We ran r2SCAN, Reuss's bound at 300 K on BiSc₃Te₂ [Immm] and found that its Reuss bulk modulus K_R at room temperature (r2SCAN) is 61.2 GPa.
We ran r²SCAN on the (011̄8) surface of Ni₄Be₃Si [R3̄m] (non-spin-polarized) and found that its work function is 5.10 eV.
We ran rev-vdW-DF2 on Nb₃Se₂ [I4/mmm] and found that its total magnetic moment per atom is 0.00 Bohr magnetons per atom.
When Ho₃S₄ [Cmmm] is calculated with r²SCAN, the density is 6.31 g cm⁻³, the energy above the convex hull of competing phases is 10 meV/atom and the total DOS at the Fermi energy is 0.22 per eV per atom.
We ran HSE06 on ZnAlAsSe [Pmn2₁] and found that its calculated band gap is 2.42 eV.
We ran r²SCAN on indium orthovanadate-III (remark: without LO-TO splitting) and found that its highest Γ-point phonon frequency is 943 1/cm. Experiment gives InVO4 (Cmcm) a highest zone-centre phonon of 918 cm⁻¹ (Raman).
When Hf₂NbTc₃ [P4/mmm] is calculated with Eliashberg theory (on r2SCAN's linear response, with PBEsol's spin-orbit correction), the linear specific heat coefficient γ_el (r2SCAN, incl. any SOC correction) is 15.10 mJ/(mol K²), the anisotropic Eliashberg T_c (r2SCAN, with any spin-orbit correction) is 0.1 K, the EPC constant λ is 0.34, the superconducting transition temperature from isotropic Eliashberg theory is 0.0 K, the λ⟨ω²⟩ (r2SCAN, with any SOC correction) is 154 meV² and the r2SCAN logarithmically averaged phonon energy ħω_log, with the spin-orbit coupling correction if any is 19.5 meV.
When Y3Mg2Zn9 [Immm] is calculated with r2SCAN+rVV10, the density is 5.88 g cm⁻³, the energy above the convex hull of competing phases is 4 meV/atom, the cohesive energy is 2.63 eV per atom and the total DOS at the Fermi energy is 0.44 per eV per atom.
We ran PBE0 on LuGaO₃ [P6₃cm] (remark: without LO-TO splitting) and found that its highest Γ-point phonon frequency is 728 1/cm.
We ran r2SCAN+U on CaV₂(AsO₄)₂F₂ [C2] and found that its enthalpy of formation is -2.37 eV per atom.
We ran HSE06 on HgCd₄Ga₂Se₈ [I4̄m2] and found that its calculated lowest direct bandgap is 1.50 eV.
We ran the bands' velocities (r2SCAN, with PBEsol's spin-orbit correction) on CaAcHg₂ [Fm3̄m] and found that its r2SCAN plasma frequency is 4.66 eV.
We ran r2SCAN, from the optical spectrum on Ga₈Te [I4/mmm] and found that its intraband plasma frequency is 8.33 eV.
When ZrTa₂C₃ [P3̄m1] (pH: 7) is calculated with a Pourbaix diagram (r2SCAN, with tabulated energies of ions and oxides), the Pourbaix decomposition energy at pH 7 and 1.23 V is 6.48 eV per atom, the fraction of atoms, not counting oxygen and hydrogen, that pass into solution or the gas phase at pH 7 and a potential of 1.23 V is 50 % and the PBR based on oxygen-containing solid products (pH 7, 1.23 V) is 1.7.
When the (112) surface of Tc₃Co₄Si [I4/mmm] is calculated with r²SCAN, the specific surface energy is 2.56 J/m2.
We ran r²SCAN on Sc₂Hf₃N₄ [C2/m] and found that its bulk modulus is 204 GPa.
When the (011) surface of NbI2Cl2 [Immm] is calculated with r2SCAN+rVV10, the VBM depth below vacuum is 6.35 eV.
When the (021) surface of tetrafluoroethene (C₂F₄) [P2₁/c] is calculated with r2SCAN+rVV10, the specific surface energy is 0.12 J/m2.
When barite-type barium chromate(VI) (non-spin-polarized) is calculated with r2SCAN+U, the shear modulus is 13 GPa and the elastic modulus (E) is 36.2 GPa.
We ran Boltzmann equation in r2SCAN on lithium calcium germanate (Li₂CaGeO₄) [I4̄2m] and found that its r2SCAN BTE coherent share of κ_lat at room temperature is 4.52 %, its κ_L,max/κ_L,min at room temperature (r2SCAN, BTE) is 1.55, its lattice thermal conductivity along the least conductive direction at room temperature (r2SCAN) is 5.67 W/(m K), its mean relative phonon linewidth at room temperature (BTE, r2SCAN) is 1.87 % and its average lattice thermal conductivity at room temperature from the Boltzmann transport equation with r2SCAN is 7.74 W/(m K).
We ran G0W0 from r2SCAN on Pd₅ZnAs [P4/mmm] and found that its τ_e at 2 eV (G₀W₀) is 12.3 fs, its inelastic mean free path (IMFP) of 2 eV electrons from G₀W₀ is 9.5 nm, its inelastic mean free path (IMFP) of 5 eV electrons from G₀W₀ is 2.41 nm, its quasihole lifetime at 2 eV from one-shot GW is 4.9 fs and its inelastic mean free path (IMFP) of 2 eV holes from G₀W₀ is 1.1 nm.
We ran HSE06 on orthorhombic gadolinium orthochromite (remark: with a line 92% as strong at 453 cm⁻¹) and found that its ν (strongest IR line, HSE06) is 399 1/cm.
We ran r2SCAN+D4, harmonic on SiTe [Cmc21] and found that its minimum optical phonon frequency at q = 0 (r2SCAN, imaginary given as negative) is 56 1/cm, its frequency of the top phonon branch at Γ at the r2SCAN level, ignoring LO-TO splitting is 506 1/cm, its min. cell-doubling phonon freq. (r2SCAN, imaginary as negative) is 22 1/cm, its wavenumber of the largest imaginary mode at the r²SCAN level (written as negative, 0 if absent) is 0 1/cm, its max. phonon freq. (r2SCAN) is 508 1/cm and its phonon DOS centroid (r2SCAN) is 209 1/cm.
We ran AMSET without the carriers' screening of phonons (r2SCAN's bands fitted to HSE06's, with spin-orbit coupling) on columbite-type calcium metaniobate and found that its μ_n at 900 K from AMSET is 0.0 cm²/Vs, its n-type PF_max at 900 K calculated with AMSET is 1.0 μW/(cm K²), its AMSET-predicted Seebeck coefficient α at 900 K for 10¹⁹ cm⁻³ electron doping is -640 μV/K, its zT_max (n-type, 900 K, assumed κ_lat) is 0.09, its electron mobility μ_e at 900 K along the second-highest-mobility axis (AMSET) is 0.0 cm²/Vs and its inverse electron lifetime due to polar phonons in the impurity-free crystal at 900 K is 1299.1 per ps.
When the (511) surface of SBTi (SrBi₄Ti₄O₁₅) [Cmcm] is calculated with r²SCAN (remark: perhaps lowered by a distortion), the specific surface energy is 0.88 J/m2.
When β-distrontium silicate is calculated with r²SCAN, the shear modulus is 50 GPa and the elastic modulus (E) is 127 GPa.
When NaLa4S5 [I4/m] is calculated with r2SCAN+U, the shear modulus is 38 GPa and the elastic modulus (E) is 97 GPa.
When ThCu₂In [Fm3̄m] is calculated with linear response in r2SCAN, the EPC constant λ is 0.55.
We ran r²SCAN on Cu₂CdIn₂Se₅ [C222₁] and found that its shear modulus is 21 GPa and its elastic modulus (E) is 57 GPa.
When La₂MgNiO₆ [R3̄] is calculated with r2SCAN+U, the Γ_4ph/Γ_total of heat-carrying phonons at room temperature (r2SCAN+U, BTE) is 15.3 %.
We ran HSE06 on LiCuGa₂Te₄ [I4̄] and found that its calculated lowest direct bandgap is 1.83 eV.
We ran r2SCAN+rVV10 on the (110) surface of Ga3AlP4 [I-42m] and found that its specific surface energy is 1.09 J/m2.